PBE run on monoclinic Pb6SeTe5 in P2/m, shear strain of +1.5% between the [100] and [001] directions (remark: doubtful) finished: reciprocal of the direction-averaged inverse hole effective mass = 0.116 m0
PBE run on trigonal Au7Ag3Sn2Bi3 in P3m1, P = 1.5 GPa finished: dilatation ΔV/V = -1.990 %
SCAN run on orthorhombic KCu2NbSe4 in Ama2 (remark: doubtful) finished: reciprocal of the direction-averaged inverse hole effective mass = 0.931 m0
PBEsol run on TaMoS4, 2D form finished: average nearest-neighbor distance ⟨d_NN⟩ = 2.413 Å, thickness between the outermost atoms = 3.111 Å, lattice parameter along the a axis = 3.231 Å, b lattice parameter = 5.606 Å, ⟨d⟩ from the Ta site to its 6 NNs = 2.438 Å
PBEsol run on C2Si3 in R-3m finished: calculated density = 3.123 g/cm^3, average nearest-neighbor distance ⟨d_NN⟩ = 1.942 Å, lattice parameter along the a axis = 2.874 Å, c-axis length = 48.31 Å, ⟨d⟩ from the C site to its 4 NNs = 1.795 Å
PBEsol run on tetragonal Fe2Pt3Ni3 in P4mm, ε_[001] = -1%, uniaxial finished: electronic density of states near the Fermi level (within about 0.2 eV) = 0.879 states/eV per atom, spin polarisation of the electronic states near the Fermi level = -54.11 %, largest atomic spin magnetic moment = 3.058 μ_B, energy difference ΔE with respect to the unstrained lattice = 0.894 meV per atom
PBEsol run on tetragonal ordered Ge0.75Sn0.25 in P-4m2 finished: mean atomic volume = 25.7 Å³/atom
PBE run on orthorhombic NaTlZn2F6 in Pmm2 finished: formation energy = -2.40 eV atom⁻¹
HSE06@PBE run on rhombohedral ordered In0.5Ga0.5S0.5Se0.5 in R3m finished: theoretical direct band gap = 1.558 eV
CHGNet 0.3.0 (machine-learned potential) run on hexagonal Nb2VN3 in P-6m2, biaxial ε_∥ = +1.2%, (0001) plane finished: energy difference ΔE with respect to the unstrained lattice = 3.708 meV per atom, average of the two in-plane principal stresses (tension taken as positive) = 3.875 GPa
PET-MAD-S 1.6 (machine-learned potential) run on monoclinic Li3Zn2Bi2 in C2/m (remark: without LO-TO splitting) finished: highest Γ-point phonon frequency = 281 cm⁻¹
PBE+D4+U run on tetragonal Cd3S2Se in I-4m2 finished: softest optical mode frequency at q = 0 (negative if unstable) = 38.39 cm⁻¹
PBE run on hexagonal MoP in P63/mmc, ε_[1-100] = -3%, uniaxial finished: energy difference ΔE with respect to the unstrained lattice = 11.22 meV per atom, uniaxial stress (+ tensile, − compressive) = -8.361 GPa
PBE run on cubic InAs in Pa-3 finished: mean atomic volume = 26.8 Å³/atom; vs experiment: InAs (F-43m): volume = 27.79 Å³/atom (diffraction)
rev-vdW-DF2 run on trigonal ordered SnS0.75SeTe0.25 in P3m1 finished: electronic density of states near the Fermi level (within about 0.4 eV) = 0.189 states/eV per atom
PBE run on hexagonal Na2ZnMnO4 in P-6m2 finished: calculated density = 3.624 g/cm^3, average nearest-neighbor distance ⟨d_NN⟩ = 1.968 Å, lattice parameter along the a axis = 3.535 Å, c-axis length = 9.750 Å, ⟨d⟩ from the Mn site to its 2 NNs = 1.782 Å
PBE+U run on orthorhombic CdBeF4 in Cmmm finished: softest optical mode frequency at q = 0 (negative if unstable) = -451.6 cm⁻¹
PBE+D3(BJ) run on rhombohedral Sb2SeTe2 in R3m, biaxial ε_∥ = -1.6%, (0001) plane finished: lattice parameter along the a axis = 4.126 Å, c-axis length = 29.60 Å, calculated density = 6.593 g/cm^3, average nearest-neighbor distance ⟨d_NN⟩ = 2.939 Å, distance from tellurium to the closest atom in its first coordination shell = 2.970 Å, maximum distance from Te to its first-shell neighbors = 3.160 Å
PBEsol+SOC run on tetragonal BaFe2P2 in I4/mmm finished: theoretical electronic band gap = 0.00 eV
LDA run on rhombohedral AlPN2 in R3m finished: reciprocal of the direction-averaged inverse hole effective mass = 0.459 m0
PBEsol run on tetragonal Zr2CdP2 in P4mm, P = 10 GPa finished: mean atomic volume = 21.4 Å³/atom
PBEsol run on monoclinic Cs4V2S5 in Cm, biaxial ε_∥ = -1.6%, (010) plane finished: largest atomic spin magnetic moment = 1.411 μ_B, energy difference ΔE with respect to the unstrained lattice = 1.042 meV per atom, average of the two in-plane principal stresses (tension taken as positive) = -0.300 GPa
vdW-DF-C09 run on tetragonal Fe5Co2PdNi2 in P4/mmm, ε_[001] = +1.5%, uniaxial finished: total magnetic moment per atom = 1.90 μB/atom
PBEsol run on cubic Pd3Li in Pm-3m, in the unit cell of Pd3Sn finished: electronic density of states near the Fermi level (within about 0.2 eV) = 1.089 states/eV per atom, mean Fermi speed = 2.842 10⁵ m/s